First-principles data

Within HSE06, rubidium hexafluoronickelate(IV) (Rb2NiF6) [Fm-3m, cubic] is found to have a computed band gap of 4.7 eV. In experiments on La3Sn (Pm-3m), the volume is 33.65 Å³/atom (diffraction). Within PBE, La3Sn [Pm-3m, cubic] is found to have a V/N of 32 Å^3/atom. Within r²SCAN, CaMgAl4 [P63mc, hexagonal] is found to have a bulk modulus B_0 of 63 GPa. Within r²SCAN, Li6Cu2Zn3O8 [Pmm2] is found to have a magnetic moment of 0.0 μB/atom. Within r²SCAN, BaSr2MgSi2O8 [P-3m1, trigonal] is found to have a density ρ of 4.71 g/cm3, a decomposition energy ΔE_d (compound minus competing phases) of -16 meV atom⁻¹ and a cohesive energy E_c of 6.08 eV atom⁻¹. Within r²SCAN, K2Ni3F9 [P-3m1, trigonal] is found to have a magnetic moment of 0.0 μB/atom. Within HSE06, RbPd2AuS4 [Cmmm, orthorhombic] is found to have a computed lowest direct bandgap of 1.80 eV. Within r²SCAN+rVV10, NbI3Br [C2/m, monoclinic] is found to have an E_f of -0.7 eV atom⁻¹. Within PBEsol, on the structure from r²SCAN, MgAu(CN)3 [P21/m] is found to have an optical dielectric constant ε_∞ (PBEsol) of 3.78. Within r²SCAN, Na2PdAs2 [Cmcm] is found to have a V/N of 23 Å^3/atom. Experimentally, Br (solid, Cmce) has a density of 4.1 g/cm³ (solidified). elemental bromine (Br) [I41/amd, tetragonal] was studied in r²SCAN+D3, where its density ρ equals 4.65 g/cm3, its decomposition energy ΔE_d (compound minus competing phases) equals 230 meV atom⁻¹ and its DOS(E_F) equals 0.44 per eV per atom. Within HSE06, KY2CuS4 [Cmcm] is found to have a computed lowest direct bandgap of 2.14 eV, a density ρ of 3.71 g/cm3 and a decomposition energy ΔE_d (compound minus competing phases) of -15 meV atom⁻¹. Within r²SCAN, LaAuO3 [Pbcm] is found to have a computed lowest direct bandgap of 2.25 eV. Within r²SCAN, Lu3O4F [Cc, monoclinic] is found to have a density ρ of 9.36 g/cm3 and a cohesive energy E_c of 7.01 eV atom⁻¹. Sr2PdGe2O7 [C2/c, monoclinic] was studied in r²SCAN, where its density ρ equals 5.19 g/cm3, its decomposition energy ΔE_d (compound minus competing phases) equals 40 meV atom⁻¹ and its cohesive energy E_c equals 5.10 eV atom⁻¹. Measurements on YOF (R-3m) find a formation enthalpy of -1235 kJ/mol (powder, 298 K, oxide melt drop solution calorimetry). Within r²SCAN, tetragonal yttrium oxide fluoride is found to have an E_f of -4.2 eV atom⁻¹. Within PET-OMAD, anharmonic (SCPH), static frequency at 300 K, on a structure that the potential relaxed and DFT didn't, BaSc2F8 [Fm-3m, cubic] (temperature: 300) is found to have a static SCPH frequency of the lowest zone-center optical mode at 300 K using an MLIP of -9 cm^-1. sarcopside-type nickel orthophosphate [P21/c, monoclinic] was studied in r²SCAN+U (remark: the magnetic order is undecided), where its magnetic moment equals 0.2 μB/atom. Yb2NiSi [R3m] was studied in PBE, where its E_f equals -0.5 eV atom⁻¹. K5Ni2Sn6As6 [P3m1] was studied in r²SCAN, where its magnetic moment equals 0.0 μB/atom. Measurements on VF3 (R-3c) find a density of 3.363 g/cm³ (292 K). Within r²SCAN+U+rVV10, vanadium trifluoride (VF3) [Fd-3m, cubic] is found to have a density ρ of 2.60 g/cm3 and a decomposition energy ΔE_d (compound minus competing phases) of 38 meV atom⁻¹. LiTlMgTe2 [I-4m2, tetragonal] was studied in r²SCAN+rVV10, where its magnetic moment equals 0.0 μB/atom. Within r²SCAN, CaCo5 [P6/mmm, hexagonal] is found to have a magnetic moment of 1.5 μB/atom. Within r²SCAN+D4, PClF2 [P-1, triclinic] is found to have a computed lowest direct bandgap of 4.81 eV. Within HSEsol, Cu2PdCl4 [P-1, triclinic] is found to have a V/N of 20 Å^3/atom. SrPt2Ge2 [P4/nmm, tetragonal] was studied in the RPA on formation and cohesion (on PBEsol's orbitals), where its formation energy from exact exchange plus RPA correlation (EXX+RPA) equals -0.78 eV atom⁻¹. CsPd2AuSe4 [Cmmm, orthorhombic] (element: Cs) was studied in PBEsol, harmonic, where its lowest zone-centre optic phonon wavenumber calculated with PBEsol (negative when imaginary) equals -10 cm^-1, its highest Γ-point phonon frequency without LO-TO splitting (PBEsol) equals 261 cm^-1, its minimum phonon wavenumber over wave vectors that double the unit cell (DFT-PBEsol, negative when imaginary) equals -17 cm^-1, its most negative imaginary-mode wavenumber calculated with the PBEsol functional (0 if none) equals -17 cm^-1 and its maximum phonon frequency (PBEsol) equals 262 cm^-1. ZrTaNb2Co2 [Fmm2, orthorhombic] was studied in r²SCAN, where its V/N equals 16 Å^3/atom. Mn3CoP4 [Pm, monoclinic] was studied in r²SCAN, where its V/N equals 12 Å^3/atom. Experiment gives BiSeI (Pnma) a volume of 32.34 Å³/atom (293 K, diffraction). Within HSE06+D3, BiSeI [Pnma] is found to have a V/N of 31 Å^3/atom. Ba4Bi2S [I-42d, tetragonal] was studied in PBE, where its computed lowest direct bandgap equals 0.66 eV. Ca2BN2(N3) [P2/m, monoclinic] was studied in r²SCAN, where its density ρ equals 2.27 g/cm3 and its cohesive energy E_c equals 5.07 eV atom⁻¹.